| compound | space group | system | observed | method | remark | result |
|---|---|---|---|---|---|---|
| Te₂P₂Se | R3̄m, rhombohedral | - | - | SCAN | - | theoretical bandgap 0.27 eV |
| K₃F₂Br | Immm, orthorhombic | under uniaxial strain of +4.5% in the [100] direction, other dimensions fixed | - | PBEsol | without LO-TO splitting | highest-frequency Γ mode without LO–TO splitting 211 1/cm |
| SrRuRhP₂ (strontium ruthenium rhodium phosphide) | I4̄m2, tetragonal | - | - | HSE06 | - | B_0 101 GPa |
| Y3Zn2Ga | C2/m | - | - | HSE06 | - | volume per atom 23.0 Å^3/atom |
| Pb2HgSeS2 | C2/c | - | - | PBEsol | - | ΔE_f -0.38 eV atom⁻¹ |
| Hf₂VPd₂ intermetallic | I4/mmm, tetragonal | - | - | LDA | - | magnetic moment 0.48 μ_B/atom |
| monoclinic Cu2GeS3 | Cc | - | band gap 1.59 eV (exciton photoluminescence) | evGW0@r2SCAN | - | theoretical direct gap E_g,dir 0.594 eV |
| Tl₂Te (thallium telluride) | P3̄m1, trigonal | - | - | optB86b-vdW | doubtful: the gap is so narrow that the bands may be crossed or inverted | theoretical bandgap 0.10 eV |